Computed values

cubic perovskite caesium cadmium fluoride; PET-OMAD-S (machine-learned potential) (remark: without LO-TO splitting); highest optical phonon frequency at Γ: 376 cm⁻¹
2H-stannic sulfide [P-3m1, trigonal], P = 6 GPa; GW (G₀W₀@PBEsol); calculated E<sub>g</sub>: 1.35 eV; vs experiment: SnS2 (2H polytype, hexagonal layered, P-3m1) at ambient pressure: band gap 2.25 eV (single crystal, 300 K, FTIR optical absorption)
PtCu<sub>2</sub>Al [Fm-3m, cubic]; PET-OMAD-S (machine-learned potential) (remark: without LO-TO splitting); highest optical phonon frequency at Γ: 257 cm⁻¹
PdBiSe [P213]; PET-OMAD-S (machine-learned potential); Hill-averaged shear modulus G<sub>H</sub>: 30.38 GPa; E<sub>VRH</sub>: 81.86 GPa; elastic stiffness c11: 136.2 GPa; elastic stiffness c12: 65.70 GPa; elastic stiffness c44: 27.52 GPa; ν<sub>VRH</sub>: 0.347